NaAg2BiS4 (I-42m) by SevenNet-l3i5 (machine-learned potential) (remark: without LO-TO splitting) -> highest phonon wavenumber at q = 0 (without LO–TO splitting) 259 1/cm
WSSe (Pm, No. 6) by r2SCAN+D3(BJ)-ATM (remark: without LO-TO splitting) -> highest phonon wavenumber at q = 0 (without LO–TO splitting) 425 1/cm; vs experiment: WSSe (Janus 2H-type monolayer, P3m1): highest zone-centre phonon = 420 cm⁻¹ (monolayer, 298 K, Raman)
SnP3 (R-3m), at 4 GPa by DFT-PBE (remark: without LO-TO splitting) -> highest phonon wavenumber at q = 0 (without LO–TO splitting) 383 1/cm
HfZr2S5Se (P3m1, No. 156) by PET-OMat-S+D3(BJ) (machine-learned potential) (remark: without LO-TO splitting) -> highest phonon wavenumber at q = 0 (without LO–TO splitting) 346 1/cm
YScIn2N4 (R-3m, No. 166), uniaxial strain ∥ [11-20]: -1.5% by DFT-r2SCAN (remark: without LO-TO splitting) -> highest phonon wavenumber at q = 0 (without LO–TO splitting) 604 1/cm
LaYRh6Sn4 (P6/mmm, No. 191) by PET-OMat-S (machine-learned potential) (remark: without LO-TO splitting) -> highest phonon wavenumber at q = 0 (without LO–TO splitting) 271 1/cm
Sr2GaAsN4 (P4mm, No. 99) by PET-OMat-S (machine-learned potential) (remark: without LO-TO splitting) -> highest phonon wavenumber at q = 0 (without LO–TO splitting) 767 1/cm
α-lithium metaaluminate (R-3m, No. 166) by DFT-PBEsol (remark: without LO-TO splitting) -> highest phonon wavenumber at q = 0 (without LO–TO splitting) 714 1/cm